Simulation summary

| Compound | Space group | Case | Functional | Computed smallest direct gap [eV] | lab value |
|---|---|---|---|---|---|
| SrO2 | Immm | (100) surface, 6.3 Å film | optB88-vdW | 1.733 | - |
| MgZn4O5 | Immm | - | LDA (VWN) | 1.356 | Zn0.8Mg0.2O (alloy, Fm-3m): smallest direct gap = 4.73 eV (film, abstract says band gap) |